Crystal, Space group, Case, Functional, Remark, Result, experimental value
InGa3P4, R3m, "+3% biaxial strain in the (0001) plane, other dimensions held", GFN1-xTB (tight binding), -, "strain energy Es 20.07 meV atom⁻¹; average in-plane normal stress (+ tensile, − compressive) 4.316 GPa", -
SnSb2Te4, -, "freestanding sheet, under an in-plane biaxial strain of +0.75%", revPBE+D3, -, CBM effective mass 0.11 m0, -
GaGeSbTe4, I-4m2, -, PET-OMat-S (machine-learned potential), -, enthalpy of formation -0.02 eV atom⁻¹, -
BaSrPt2As2, P-3m1, -, DFT (PBEsol), -, mean atomic volume 24.3 Å3/atom, -
SiZr5N6, C2/m, -, DFT (PBE), -, D_calc 6.789 g/cc; average nearest-neighbor distance ⟨dNN⟩ 2.134 Å; cell length a 14.04 Å; b-axis length 3.156 Å; unit-cell parameter c 6.456 Å; β (conventional cell) 103.7 deg, -
Sr2SnTiO6, P4/mmm, -, HSE06 hybrid DFT, -, calculated bandgap 3.38 eV, -
Ni3GeSi2, Pm, -2% uniaxial strain along [001], DFT (PBEsol), "doubtful: the k-mesh, or the interpolation on it, may be too coarse", "strain energy Es 0.973 meV atom⁻¹; σ (uniaxial, tension positive) 0.225 GPa", -
Ni4Co4CN, P4/mmm, -, DFT (PBEsol), -, mean atomic volume 10.0 Å3/atom, -
HfTi2VSi4, Pmm2, at 4 GPa, TPSS, -, "near-Fermi-level density of states (DOS, window half-width ≈ 0.2 eV) 0.527 states/eV per atom", -
boron arsenide (BAs), Fmm2, -, HSE03, -, calculated bandgap 0.33 eV, "BAs (zincblende, F-43m): band gap 1.83 eV (single crystal, UV-Vis transmission)"
Li2CdSiO4, C2221, "ε_[001] = +0.5%, uniaxial", MACE-MPA-0 (machine-learned potential), -, "strain energy Es 0.087 meV atom⁻¹; σ (uniaxial, tension positive) 0.457 GPa", -
NaF2, -, freestanding sheet, r2SCAN meta-GGA, -, E_vac − EF 6.53 eV, -